formula	space group	system	measured	method	remark	result
Fe2Cr3Se8	R3m	-	-	optB88-vdW	-	net magnetic moment 0.5 μB/atom
La4SnPbO10	P2/m	under uniaxial strain of +1.5% in the [010] direction	-	HSE	-	calculated band gap 2.7 eV
Co8Ru	I4/mmm	-	-	HSE12s	doubtful: the cell isn't fully relaxed	volume 13 Å³/atom
Ba2AsVN4	P4mm	-	-	SevenNet-l3i5 (machine-learned potential)	-	lowest optical phonon at the zone centre (negative if imaginary) -263.5 cm⁻¹
β-cristobalite silica	Fd-3m	-	volume = 15.04 Å³/atom (diffraction)	GGA-PBEsol	-	volume 17 Å³/atom
Os4Pt5	I4/mmm	-	-	r²SCAN+rVV10	-	volume 15 Å³/atom
SiSb2Te4	R3m	R3m order with 30% unlike pairs	-	PBEsol0	-	calculated band gap 0.8 eV
Hf3Fe	Pnma	-	-	MACE-MPA-0 (machine-learned potential)	-	shear modulus (Hill average) 37.07 GPa; Young's modulus (Hill average) 99.86 GPa; energy relative to the Cmcm structure 15.12 meV/atom; Poisson's ratio (Hill average) 0.347; longitudinal speed of sound in a polycrystal 3.541 km/s; transverse speed of sound in a polycrystal 1.714 km/s
Al2TeS4	C2/m	+4.5% shear strain between [010] and [100]	-	rev-vdW-DF2	-	mean electron effective mass 0.38 m_e
Sc2CI2	P-3m1	biaxially strained by -0.5% in the (0001) plane	-	HSE06+D3	-	strain normal to the (0001) plane 0.154 %
LaB4C4	P-6m2	biaxially strained by +2.4% in the (0001) plane	-	HSE	-	density of states within about 0.2 eV of the Fermi level 0.292 states/eV per atom
CdCN2 (cadmium cyanamide)	P21/c	cell parameters taken from HgCN2	-	HSE	-	calculated band gap 3.7 eV
La2Bi2O4I3Br	I4mm	-	-	HSE06+D3	-	calculated smallest direct gap 2.977 eV
Co2PdSiO4	Fmm2	biaxially strained by -1.5% in the (001) plane	-	GGA-PBEsol	-	volume 11 Å³/atom
FeBi2F8	C2/m	-	-	r²SCAN+rVV10	-	formation energy -2.6 eV/atom
AuSbTe	C2/c	-	-	HSE	-	volume 28 Å³/atom
Ba4Au2SbP	P2/m	-	-	PET-OMat-S+D3(BJ) (machine-learned potential)	-	formation energy -0.8 eV/atom
PdAg2CuSn2	Immm	-	-	r²SCAN	doubtful: it includes the strain energy of another functional's geometry	formation energy 0.0 eV/atom
ScTaFeGe2	C2/m	-	-	MACE-MPA-0 (machine-learned potential)	without LO-TO splitting	highest zone-center phonon frequency 327 cm-1
WIrCo2	Cmcm	-	-	PBEsol+DMFT	-	calculated band gap 0.0 eV
NbSn	I4/mmm	-	-	SCAN	-	density of states within about 0.2 eV of the Fermi level 0.602 states/eV per atom; mean Fermi velocity 3.547 10⁵ m/s
In5N2Sb3	Imm2	at a pressure of 2 GPa	-	GGA-PBEsol	-	density of states within about 0.2 eV of the Fermi level 0.269 states/eV per atom
RhCo3Ag3Cu	P-4m2	biaxially strained by -0.75% in the (110) plane	-	GGA-PBEsol	-	density of states within about 0.2 eV of the Fermi level 1.100 states/eV per atom; spin polarisation near the Fermi level -68.64 %; largest spin moment on one atom 1.771 μB; energy relative to the unstrained cell 1.370 meV/atom; mean in-plane stress, positive in tension -2.111 GPa
Pt5Cu7	Cm	biaxially strained by +3% in the (001) plane	-	GGA-PBEsol	-	density of states within about 0.4 eV of the Fermi level 0.656 states/eV per atom; energy relative to the unstrained cell 9.575 meV/atom; mean in-plane stress, positive in tension 3.672 GPa